| crystal | symmetry | system | functional | result | measured |
|---|---|---|---|---|---|
| DyCuAl | P-62m | - | PBEsol | lattice constant a 6.970 Å; lattice constant c 3.950 Å; density 7.583 g/cm³; mean distance to the nearest neighbour 2.707 Å; shortest distance between two atoms 2.570 Å | a = 7.02, c = 4.035 Å (polycrystal, 300 K, X-ray powder diffraction) |
| Y2PtN2 | I4/mmm | carbon substitutional on nitrogen (C_N), site fraction 1/10 | r²SCAN | lattice constant a 3.461 Å; lattice constant c 12.66 Å; mean distance from the doped site to its 6 nearest neighbours 2.392 Å; change in volume per atom 0.997 % | - |
| Ni3AuSn2Bi | P1 | - | r²SCAN | lattice constant a 4.115 Å; lattice constant b 5.288 Å; lattice constant c 6.393 Å; density 10.83 g/cm³; mean distance to the nearest neighbour 2.600 Å; mean distance from Bi to its 5 nearest neighbours 2.703 Å | - |
| Mg3La3AuIn2 | P31m | aluminum substitutional on indium (Al_In), site fraction 1/12 | r²SCAN | lattice constant a 7.762 Å; lattice constant c 4.753 Å; mean distance from the doped site to its 9 nearest neighbours 3.215 Å; change in volume per atom -0.386 % | - |